DFT results

1. CaAuP (No. 187): hybrid DFT (HSE06) density of states within about 0.2 eV of the Fermi energy 0.151 states/eV per atom
2. Mn₂FeCoC₄ (No. 82), -2.4% [001] uniaxial strain: DFT-PBEsol density of states within about 0.2 eV of the Fermi energy 0.446 states/eV per atom, spin polarization around the Fermi energy -87.65 %, maximum atom-resolved spin moment 0.638 μB, strain energy E_s 2.999 meV/atom, uniaxial tensile stress (negative in compression) -3.946 GPa
3. MnFe3Al4 (P4/mmm): DFT (LDA) density of states within about 0.2 eV of the Fermi energy 1.002 states/eV per atom, spin polarization around the Fermi energy -49.12 %, polycrystalline shear modulus in the Voigt-Reuss-Hill approximation 113.7 GPa, aggregate Young's modulus Y (VRH) 285.4 GPa, c11 300.0 GPa, c12 137.4 GPa
4. PtAg3Cu4 (Pmm2), +1.5% biaxial strain in the (010) plane: DFT (LDA) density of states within about 0.2 eV of the Fermi energy 0.249 states/eV per atom
5. Ba₂Ag₂Zn₄GaPb (No. 5), -2.4% [010] uniaxial strain, lateral dimensions fixed: WC density of states within about 0.2 eV of the Fermi energy 0.444 states/eV per atom
6. PtPd₅As (No. 123): hybrid DFT (HSE06) density of states within about 0.2 eV of the Fermi energy 0.356 states/eV per atom
7. V₆PdPt (No. 200), lattice parameters set to Ta₆PdPt values: DFT (LDA) density of states within about 0.2 eV of the Fermi energy 1.891 states/eV per atom
8. FePt₂Rh (No. 119): DFT-PBEsol density of states within about 0.2 eV of the Fermi energy 1.250 states/eV per atom, mean Fermi speed 2.672 10⁵ m/s, spin polarization around the Fermi energy 4.07 %, maximum atom-resolved spin moment 2.979 μB, magnetocrystalline anisotropy energy (positive for an easy axis) -0.832 meV/atom, K_u -9.595 MJ/m³
9. LaRhPdSbAs (No. 129): WC density of states within about 0.2 eV of the Fermi energy 0.455 states/eV per atom
10. RuPdSi (No. 129), lattice parameters set to CoPdSi values: DFT-PBEsol density of states within about 0.2 eV of the Fermi energy 0.918 states/eV per atom
11. V₄Cr (No. 166): BEEF-vdW density of states within about 0.2 eV of the Fermi energy 1.476 states/eV per atom
12. CoNi (No. 221): WC density of states within about 0.2 eV of the Fermi energy 1.762 states/eV per atom, mean Fermi speed 2.243 10⁵ m/s, spin polarization around the Fermi energy -78.78 %, maximum atom-resolved spin moment 1.688 μB; vs lab value: CoNi (alloy, Fm-3m): ordered moment = 1.8 μB (for Co, neutron diffuse scattering)